Al4P3As (Amm2) (+1% biaxial strain in the (001) plane) was studied in GFN1-xTB (tight binding), where its E_strain equals 1.273 meV per atom and its direction-averaged in-plane stress σip (positive for tension) equals 0.933 GPa.
Within GGA-PBE, a nanosheet of GeBiSbS₄ (ε_biax = +2% in plane) (remark: doubtful) is found to have a VBM depth below vacuum of 5.84 eV.
Within GGA-PBEsol, K₂CuGaBr₆ (Fm-3m, #225) (P = 3 GPa) is found to have an average volume per atom of 25.4 A^3/atom.
HfNi₄Sn (F-43m, #216) (+2% biaxial strain parallel to (001), zero out-of-plane strain) was studied in PET-OMAD-S (machine-learned potential), where its E_strain equals 11.59 meV per atom and its direction-averaged in-plane stress σip (positive for tension) equals 6.690 GPa.
Within GGA-PBE, KScHf₂O₆ (Amm2, #38) (remark: doubtful) is found to have an electron effective mass of 2.31 m₀.
Within r2SCAN+rVV10, cubic PbTiO₃ is found to have an average volume per atom of 12.1 A^3/atom. Experiment gives PbTiO3 (P4mm) a volume of 12.66 Å³/atom (90 K, diffraction).
GeHf₅N₈ (I-4, #82) (-0.75% isotropic strain within the (001) plane) was studied in GGA-PBE, where its strain perpendicular to the (001) plane equals 1.488 %.
rutile WO₂ was studied in GGA-PBEsol, where its bulk modulus equals 313 GPa.
Within GGA-PBE, Li2AgCl3 (Immm) is found to have an electron effective mass of 0.44 m₀.
ordered Mg₀.₂₅Zn₀.₇₅O (Amm2, #38) (-1.2% isotropic strain within the (010) plane) was studied in SCAN, where its electron effective mass equals 0.25 m₀.
fluorite TiO₂ (Fm-3m, #225) was studied in GGA-PBE, where its average volume per atom equals 9.4 A^3/atom. Experimentally, TiO2 (P42/mnm) has a volume of 10.41 Å³/atom (diffraction).
Within PBE+D3(BJ), β-MgCl2 (P-3m1) is found to have a wavenumber of the lowest-lying optical phonon at the Brillouin zone centre (negative if imaginary) of 159.2 cm-1, an average high-frequency dielectric constant of 2.876, a long-wavelength index of refraction (isotropic average) of 1.696 and a refractive index difference ne − no of -0.074. Experimentally, MgCl2 (R-3m) has a refractive index of 1.675 (at 589 nm).
Te (Pm-3m, #221) was studied in LDA, where its cell parameter a equals 3.140 Å, its density ρ equals 6.844 g/cm3, its average nearest-neighbor distance ⟨dNN⟩ equals 3.140 Å, its minimum distance from Te to its nearest neighbors equals 3.140 Å and its first-shell Te bond distance (max.) equals 3.140 Å. In the lab, Te (hexagonal (trigonal symmetry), P3121) shows a density of 6.24 g/cm³ (298 K).
BaVS₃ (P6₃/mmc, #194) (strained +4.5% in shear between [0001] and [1-100]) was studied in GGA-PBEsol, where its average nearest-neighbor distance ⟨dNN⟩ equals 2.536 Å, its minimum distance from S to its nearest neighbors equals 2.353 Å and its first-shell S bond distance (max.) equals 2.359 Å.
Within PET-OMat-S+D3(BJ) (machine-learned potential), Ga4AlPAs4 (Cm) (+1.5% biaxial strain in the (001) plane) is found to have an average volume per atom of 22.7 A^3/atom.
KCoO2 (Cmme) (+2% biaxial strain in the (110) plane) was studied in PET-OMat-S (machine-learned potential), where its average volume per atom equals 15.4 A^3/atom. Measurements on unstrained KCoO2 (P4/nmm) find a volume of 14.36 Å³/atom (diffraction).
Hf₂TiSnS₈ (Cm, #8) (+3% isotropic strain within the (100) plane) was studied in PBE+D3(BJ), where its computed minimum vertical band gap equals 0.554 eV.
Within GGA-PBEsol, SrAg₂Si₂ (I4/mmm, #139) (+3% isotropic strain within the (001) plane) is found to have a cell parameter a of 4.470 Å, a unit cell dimension c of 10.11 Å, a density ρ of 5.910 g/cm3, an average nearest-neighbor distance ⟨dNN⟩ of 2.655 Å, a minimum distance from Ag to its nearest neighbors of 2.616 Å and a first-shell Ag bond distance (max.) of 2.616 Å. Experiment gives unstrained SrAg2Si2 (I4/mmm) a = 4.383, c = 10.464 Å (X-ray powder diffraction). Experiment gives unstrained SrAg2Si2 (ThCr2Si2 type, I4/mmm) a density of 5.94 g/cm³ (X-ray density, X-ray diffraction).
Ga₄B₃P₇ (Cm, #8) was studied in PET-OMAD-S (machine-learned potential) (remark: without LO-TO splitting), where its highest phonon wavenumber at q = 0 (without LO–TO splitting) equals 695 cm-1.
Al₃PAs₂ (P3m1, #156) (P = 3 GPa) was studied in r2SCAN+D3(BJ), where its average volume per atom equals 21.1 A^3/atom.
orthorhombic BiNbO₄ (strained +1.5% in shear between [100] and [010]) was studied in WC, where its hole eff. mass (directional harmonic avg.) equals 2.196 m₀.
Mn₃Fe₂O₅ (R-3m, #166) was studied in GGA-PBE, where its computed band gap equals 0.00 eV.
Within PET-OMAD-S (machine-learned potential), ordered Sn₀.₂Ge₀.₄Si₀.₄ (R3m, #160) (-3.6% isotropic strain within the (0001) plane) is found to have an average volume per atom of 22.7 A^3/atom.
Within HSE, BaSrHf2O6 (P4/mmm) (+2% uniaxial strain along [010], other dimensions held) is found to have a computed minimum vertical band gap of 5.348 eV.